[HSE] InGaBAlP4 (Pm): calculated energy band gap = 1.24 eV
[HSE] scheelite-type CaMoO4 (I41/a): calculated energy band gap = 5.07 eV; vs observed: band gap 4.5 eV (tetragonal scheelite, single crystal, optical absorption)
[vdW-DF3-opt2] Ca6GeO8 (Fm-3m): calculated energy band gap = 2.54 eV
[DFT-LDA] TlSbF6 (C2/m), -1% biaxial strain in the (001) plane: calculated energy band gap = 4.04 eV
[B1WC] Ba2Tl2O5 (Ima2): calculated energy band gap = 0.00 eV
[PBEsol+SOC] PdRuF6 (R-3), -1% (0001) biaxial strain: calculated energy band gap = 0.00 eV
[HSE] InGa2Al (Pmmm): calculated energy band gap = 0.00 eV
[HSE] Ba2AgP (R3m): calculated energy band gap = 1.23 eV
[r²SCAN] Ba2ZnSn (Fm-3m) (remark: doubtful: the gap is so narrow that the bands may be crossed or inverted): calculated energy band gap = 0.03 eV
[DD-r2SCANH] ScGaN2 (Cm), [010] axis strained uniaxially by +1%: calculated energy band gap = 3.30 eV
[HSE] SnSiS4 (I-4): calculated energy band gap = 3.57 eV
[LDA (VWN)] GaIn3As4 (P2/m): calculated energy band gap = 0.00 eV; vs observed: In0.75Ga0.25As (alloy, F-43m): band gap 0.57 eV (12 K, band-to-band photoluminescence peak)
[HSE] In3BN3P (P3m1), under biaxial strain of +2% in the (11-20) plane, other dimensions fixed: calculated energy band gap = 0.00 eV
[HSE] MgGaAlSe3Te (P1): calculated energy band gap = 2.76 eV
[WC] MgZn5Te6 (P3m1), +1.6% (10-10) biaxial strain: calculated energy band gap = 0.96 eV
[HSE06+D3] CuC4N3 (Ima2): calculated energy band gap = 4.15 eV